α-Al2O3
functional: MACE-MPA-0 (machine-learned potential)
cell volume per atom: 8.7 A^3/atom
measured: volume = 8.48 Å³/atom (diffraction)

orthorhombic Co7Ni intermetallic (space group No. 25)
functional: MEAM (force field)
cell volume per atom: 11.0 A^3/atom

orthorhombic CuInAl intermetallic (space group No. 69)
functional: DFT (LDA)
cell volume per atom: 16.5 A^3/atom

monoclinic Cd2Sn2S3Se (space group No. 8)
functional: DFT (LDA)
cell volume per atom: 22.2 A^3/atom

rhombohedral lithium tantalum niobium oxide (Li2TaNbO6) (space group No. 146)
functional: MACE-MPA-0+D3(BJ) (machine-learned potential)
cell volume per atom: 10.7 A^3/atom

orthorhombic Nd2Zn3Tl3 intermetallic (space group No. 47), +0.8% (010) biaxial strain
functional: DFT (PBE)
cell volume per atom: 25.2 A^3/atom

rock-salt TaC (space group Fm-3m), -1.6% biaxial strain in the (001) plane
functional: DFT (PBE)
cell volume per atom: 10.9 A^3/atom
measured: unstrained TaC (Fm-3m): volume = 11.04 Å³/atom (diffraction)

rhombohedral magnesium cadmium zinc oxide (MgCdZn3O5) (space group No. 160), +3% (10-10) biaxial strain
functional: DFT (PBE)
cell volume per atom: 13.5 A^3/atom

tetragonal tin cadmium telluride (SnCdTe2) (space group No. 123)
functional: DFT (r2SCAN)
cell volume per atom: 30.0 A^3/atom

hexagonal Au2AgGa intermetallic (space group No. 187)
functional: DFT (PBE)
cell volume per atom: 17.7 A^3/atom

rhombohedral Sn2SSe (space group No. 166), ordered R-3m structure with 38% unlike-atom pairs
functional: PET-OMAD-S (machine-learned potential)
cell volume per atom: 24.9 A^3/atom

rhombohedral SnGeTe2 (space group No. 166), +2.4% (0001) biaxial strain
functional: DFT (LDA)
cell volume per atom: 29.0 A^3/atom

rock-salt LaSb (space group Fm-3m), at 2 GPa
functional: DFT (r2SCAN)
cell volume per atom: 34.1 A^3/atom
measured: LaSb (Fm-3m) at ambient pressure: volume = 34.35 Å³/atom (diffraction)

tetragonal CsO2
functional: DFT (r2SCAN)
cell volume per atom: 23.1 A^3/atom
measured: volume = 24.55 Å³/atom (diffraction)

14H-SiC, ε_[1-100] = -0.8%, uniaxial
functional: PET-OMat-S (machine-learned potential)
cell volume per atom: 10.4 A^3/atom
measured: unstrained SiC (P3m1): volume = 10.35 Å³/atom (diffraction)

tetragonal La2CoO4 (space group I4/mmm), +2% biaxial strain in the (110) plane
functional: DFT (PBE)
cell volume per atom: 13.7 A^3/atom
measured: unstrained La2CoO4 (Cmce): volume = 13.50 Å³/atom (diffraction)

orthorhombic In2TeS (space group No. 69), under 1 GPa pressure
functional: PET-MAD-S 1.6 (machine-learned potential)
cell volume per atom: 28.6 A^3/atom

tetragonal rubidium chromium bromide (Rb3CrBr6) (space group No. 139)
functional: AM05
cell volume per atom: 39.8 A^3/atom

marcasite-type RuAs2 (space group No. 58), ε_[010] = +1%, uniaxial
functional: DFT (PBEsol)
cell volume per atom: 16.7 A^3/atom
measured: unstrained RuAs2 (Pnnm): volume = 16.61 Å³/atom (diffraction)

zinc blende ZnS
functional: PET-MAD-S 1.6 (machine-learned potential)
cell volume per atom: 19.6 A^3/atom
measured: volume = 19.09 Å³/atom (diffraction)

LiOsO3 (space group R-3c), -1.5% biaxial strain in the (0001) plane
functional: DFT (PBE)
cell volume per atom: 10.0 A^3/atom

hexagonal close-packed Mn
functional: DFT (PBE)
cell volume per atom: 10.7 A^3/atom
measured: Mn (I-43m): volume = 12.21 Å³/atom (298 K, diffraction)

Pb2ScTaS6 (space group Pmma)
functional: PET-OMAD-S (machine-learned potential)
cell volume per atom: 22.1 A^3/atom

rhombohedral niobium tungsten silicide (Nb4WSi5) (space group No. 166)
functional: DFT (r2SCAN)
cell volume per atom: 16.7 A^3/atom

Sn3N4 (space group I-43d)
functional: PBE+rVV10L
cell volume per atom: 14.9 A^3/atom

tetragonal calcium tin telluride (Ca3Sn2Te7) (space group No. 139), under 2 GPa pressure
functional: MACE-MPA-0 (machine-learned potential)
cell volume per atom: 33.8 A^3/atom

orthorhombic CoAl2 intermetallic (space group No. 65)
functional: SevenNet-l3i5 (machine-learned potential)
cell volume per atom: 12.8 A^3/atom

monoclinic Ta2W3C2N3 (space group No. 6)
functional: SevenNet-l3i5 (machine-learned potential)
cell volume per atom: 10.7 A^3/atom

rhombohedral In2Al3P2As3 (space group No. 160)
functional: MACE-MPA-0 (machine-learned potential)
cell volume per atom: 24.4 A^3/atom

orthorhombic lead zirconium oxide (PbZrO3) (space group No. 38)
functional: DFT (PBE)
cell volume per atom: 15.0 A^3/atom
measured: volume = 14.36 Å³/atom (diffraction)

tetragonal zirconium titanium oxide (ZrTiO4) (space group No. 115), under 5 GPa pressure
functional: DFT (r2SCAN)
cell volume per atom: 10.3 A^3/atom

NbSi4C5 (space group I-4m2)
functional: DFT (PBE)
cell volume per atom: 11.3 A^3/atom